DFT results

With DFT-r2SCAN, we obtain for Rh2CuAl4 in R-3m a density of 6.213 g/cc, an average nearest-neighbor distance of 2.494 Å, a unit-cell parameter a of 4.195 Å, a c lattice constant of 19.85 Å and an average Rh-site bond length (11 nearest neighbors) of 2.637 Å. With PBEsol0, we obtain for LiH3N3C3S3Cl in R3m a calculated min. direct gap of 3.868 eV. Calculations on NiSe2 in C2/m (+3.6% biaxial strain in the (001) plane) with PET-OMAD-S (machine-learned potential) yield a strain energy E_s of 18.34 meV per atom and a direction-averaged in-plane stress σ_ip (positive for tension) of 4.692 GPa. Calculations on Pd4AuAgSn4 in Pm with MACE-MPA-0 (machine-learned potential) yield a Voigt–Reuss–Hill shear modulus of 22.52 GPa, an E_VRH of 62.35 GPa, an isotropic Poisson ratio (VRH) of 0.384, a v_L (polycrystal) of 3.467 km s⁻¹, a S-wave velocity of the polycrystalline material of 1.503 km s⁻¹ and an elastic Debye temperature θ_D of 186.0 K. Calculations on C28H14Cl2N4 in P-1 (+1.5% (001) biaxial strain) with r2SCAN+D3(BJ) yield a unit-cell parameter a of 7.316 Å, a b lattice parameter of 8.114 Å, a c lattice constant of 9.715 Å, a density of 1.531 g/cc, an average nearest-neighbor distance of 1.201 Å and a min. N–1NN distance of 1.170 Å. Calculations on C2H6Hg in P21/c with HSE06+D3(BJ) (remark: doubtful) yield a harmonic average of the effective mass of holes over crystal directions of 2.095 m_0. With HSE06+D3, we obtain for C14H6Mn2O6 in P-1 (6 GPa) a first-shell H bond distance (max.) of 1.072 Å and a ΔV/V of -21.69 %. Calculations on UAgSb2 in P4/nmm with DFT (LDA) yield an electronic density of states near the Fermi level (within about 0.2 eV) of 2.176 states/eV per atom, a spin polarisation near the Fermi level of 87.39 % and a largest local magnetic moment (spin contribution) of 2.126 μB. Calculations on Ga2AlN2P in P3m1 (10 GPa) with DFT-r2SCAN yield a ΔV/V of -6.129 %. Calculations on UAsTe in P4/nmm (+4.5% (001) biaxial strain) with MACE-MPA-0 (machine-learned potential) yield a volume of 26.0 Å³ per atom. In the lab, unstrained UAsTe (P4/nmm) shows a volume of 25.36 Å³/atom (diffraction). With DFT-r2SCAN, we obtain for Ca3PdGa3Ge2 in P-62m (+2% (0001) biaxial strain) a (0001) out-of-plane strain of -1.142 %. With DFT-PBEsol, we obtain for LaGa2Sb in P4/mmm an electronic density of states near the Fermi level (within about 0.2 eV) of 0.409 states/eV per atom. With N12, we obtain for CAsF5N2OSe2 in P21/c an electron band mass of 5.64 m_0. With rev-vdW-DF2, we obtain for ordered Hf0.5Zr0.5MoS2Se2 in C2/m an E_f of -1.00 eV/atom. Calculations on Ru7Ir in I4/mmm with DFT-r2SCAN yield an electronic density of states near the Fermi level (within about 0.2 eV) of 0.949 states/eV per atom. Calculations on Ta5W4Al in P4/mmm with DFT-HSE06 (remark: without LO-TO splitting) yield a highest phonon wavenumber at q = 0 (without LO–TO splitting) of 321 cm⁻¹. With DFT (LDA), we obtain for Ga2Al2N3P in Cm an electronic density of states near the Fermi level (within about 0.2 eV) of 0.030 states/eV per atom. With HSEsol, we obtain for Ti3AlN2 MAX phase a compression modulus of 211 GPa. With DFT-r2SCAN, we obtain for ordered CaTe0.75S0.25 in Pm-3m (fixed Sr4Te3S cell) an average nearest-neighbor distance of 3.286 Å and an average Ca-site bond length (6 nearest neighbors) of 3.286 Å. Calculations on Sc2LiGa2 in P4/mbm with HISS yield a compression modulus of 67 GPa. Calculations on NiGeO3 in R32 (ordered, space group R32, 88% unlike pairs) with Hartree-Fock (remark: not the ground state) yield a net magnetization of 0.40 μB/atom. Calculations on Co2PdNi9 in P4/mmm with SCAN+rVV10 yield an electronic density of states near the Fermi level (within about 0.4 eV) of 0.995 states/eV per atom, a spin polarisation near the Fermi level of -70.81 % and a largest local magnetic moment (spin contribution) of 2.008 μB. With r2SCAN+D3(BJ), we obtain for GeH3BrClF in Pnma a volume of 19.6 Å³ per atom. Calculations on LiGaS2 in I-42d with DFT-HSE06 yield a volume of 20.0 Å³ per atom. When LiGaS2 (Pna21) is measured, the volume is 20.01 Å³/atom (diffraction).